Computed values

compound; symmetry; method; remark; calculated electronic band gap [eV]; experiment
La3Ba2As3S2; I4/mmm, tetragonal; r²SCAN+rVV10; -; 0.3; -
RuO2; P42/mnm; r2SCAN; -; 0.0; band gap = 0 eV (rutile, metallic, no gap)
radium nitrate (Ra(NO3)2); P-1, triclinic; r²SCAN+rVV10; -; 3.5; -
potassium selenide (K2Se); Pnma, orthorhombic; HSE06; -; 2.9; -
SnTiBa2O6; Fm-3m, cubic; HSE06; -; 4.5; -
SnMgP2; Pna21, orthorhombic; evGW0; -; 2.5; -
AlZn2Mg4LiO8; I4/mmm, tetragonal; HSE06; -; 4.5; -
CsTh2Sb3; P-3m1; r²SCAN+rVV10; -; 0.6; -
Mo2TbSbO9; C2/c, monoclinic; HSE06; 4f levels left out; 4.2; -
ZrBaP2; P4/nmm, tetragonal; HSE06; -; 0.0; -
V8Hf3RaO24; P-1, triclinic; HSE06; -; 2.6; -
TiZnCuKSe3S; Ama2, orthorhombic; r2SCAN; -; 1.7; -
V6Pb8BaO24; P-3m1, trigonal; HSE06; -; 4.3; -
MnLiS2; C2/m, monoclinic; r2SCAN; -; 0.0; -
Cd3TeSe2; P3m1, trigonal; evGW0; -; 1.3; -
lutetium tritelluride (LuTe3); P21/c, monoclinic; r²SCAN+rVV10; -; 0.0; -
InGaS3; P31c; HSE06; -; 2.0; InGaS3 (P61): band gap = 2.73 eV (imaging spectroscopic ellipsometry)
Y10Ge5Sb; Amm2, orthorhombic; r2SCAN; -; 0.0; -
Cd2Cu3Ge; P4132, cubic; r2SCAN; -; 0.0; -
Ge3Te2O12; P-6, hexagonal; HSE06; -; 3.6; -
MoB6O12; R-3, rhombohedral; r²SCAN+rVV10; -; 2.9; -
MoTeO6; P-1, triclinic; HSE06; -; 3.1; -
GaTeI; Pnnm, orthorhombic; an optimally tuned hybrid with spin-orbit coupling; -; 2.9; -
BaLiTeI; P-3m1, trigonal; r²SCAN+rVV10; -; 3.0; -